{"compound": "Ba2LaCu3O7", "space_group": "Pmmm", "method": "r2SCAN meta-GGA", "mass density [g/cm³]": 6.64, "signed distance to the hull of all other phases (positive above) [meV/atom]": 5, "atomisation energy per atom [eV/atom]": 5.07, "total density of states (TDOS) at EF [per eV per atom]": 0.23}
{"compound": "CsLi2AsS4", "space_group": "I-42m", "method": "HSE06 hybrid DFT", "theoretical Eg [eV]": 3.02}
{"compound": "Pt2IrO4", "space_group": "P42/mmc", "method": "r2SCAN meta-GGA", "mass density [g/cm³]": 12.31, "signed distance to the hull of all other phases (positive above) [meV/atom]": 105, "atomisation energy per atom [eV/atom]": 4.85, "total density of states (TDOS) at EF [per eV per atom]": 0.55}
{"compound": "VOF", "space_group": "P21/c", "method": "DFT (PBE)", "incompressibility [GPa]": 152}
{"compound": "Y3PdAl5", "space_group": "P-62m", "method": "r2SCAN meta-GGA", "mass density [g/cm³]": 4.55, "atomisation energy per atom [eV/atom]": 4.53, "total density of states (TDOS) at EF [per eV per atom]": 0.29}
{"compound": "Zr5V2H13", "space_group": "I-4m2", "method": "r2SCAN meta-GGA", "atomic volume [Å3/atom]": 8.6}
{"compound": "CuMnPO5", "space_group": "C2/c", "method": "a learned potential, which relaxed it where DFT didn't", "relaxed volume (MLIP only) [Å3/atom]": 10.86, "formation energy ΔEf predicted by a machine-learned interatomic potential (MLIP) for its own relaxed structure [eV/atom]": -1.975, "energy above hull after MLIP-only relaxation [meV/atom]": 26}
{"compound": "Ba3SbI3", "space_group": "Pmma", "method": "r2SCAN+rVV10", "total magnetic moment per atom [Bohr magnetons per atom]": 0.00}
{"compound": "Fe2OBr4", "space_group": "C2/m", "method": "PBE+U", "mass density [g/cm³]": 2.83}
{"compound": "bct5 Si", "space_group": "I4/mmm", "method": "r2SCAN meta-GGA", "atomic volume [Å3/atom]": 17.5, "expt.": "Si (Fd-3m): volume = 20.02 Å³/atom (diffraction)"}
{"compound": "NaTaN2", "space_group": "R-3m", "method": "r2SCAN meta-GGA", "atomic volume [Å3/atom]": 11.9}
{"compound": "Ti3Pt4As4", "space_group": "P-43m", "method": "r2SCAN meta-GGA", "atomic volume [Å3/atom]": 18.9}
{"compound": "LiHB2O4", "space_group": "Pc", "method": "HSE06 hybrid DFT", "theoretical Eg [eV]": 8.72}
{"compound": "KNiMnS2", "space_group": "P4/nmm", "method": "r2SCAN meta-GGA", "remark": "the magnetic order is undecided", "max. atomic moment [μB]": 3.61, "spontaneous magnetization [T]": 0.16, "absolute value of the spin polarization at EF [%]": 48, "energy change from FM to the most stable non-FM ordering [meV per magnetic atom]": -139}
{"compound": "BiVO4", "space_group": "P2/c", "method": "DFT (PBE)", "formation energy [eV/atom]": -1.86}
{"compound": "Cs4Pu3O12", "space_group": "C2/m", "method": "r2SCAN meta-GGA", "atomic volume [Å3/atom]": 20.4}
{"compound": "LuPtBe", "space_group": "P63/mmc", "method": "r2SCAN meta-GGA", "formation energy [eV/atom]": -0.93}
{"compound": "CrMnRuIn", "space_group": "F-43m", "method": "r2SCAN meta-GGA", "total magnetic moment per atom [Bohr magnetons per atom]": 0.05}
{"compound": "W2SeSI2", "space_group": "Imm2", "method": "optB86b-vdW", "total magnetic moment per atom [Bohr magnetons per atom]": 0.00}
{"compound": "IrSI", "space_group": "Pnma", "method": "r2SCAN+rVV10", "atomic volume [Å3/atom]": 24.0}
{"compound": "TiWBr6", "space_group": "P42/m", "method": "a study of an altermagnet's splitting in HSE06 (with r2SCAN+U+rVV10's k-mesh correction)", "remark": "from a coarse k-mesh", "HSE06-calculated average altermagnetic (AM) splitting of opposite-spin bands [eV]": 0.092}
{"compound": "Bi2MnFeO6", "space_group": "Pm", "method": "r2SCAN+U+rVV10", "total magnetic moment per atom [Bohr magnetons per atom]": 0.00}
{"compound": "BaAg2Pb2", "space_group": "I4/mmm", "method": "r2SCAN meta-GGA", "atomic volume [Å3/atom]": 29.0}
{"compound": "RbVCl3", "space_group": "P63/mmc", "method": "Slack's formula on r2SCAN+rVV10's elastic constants", "κL (Slack, 300 K) [W/m-K]": 0.3}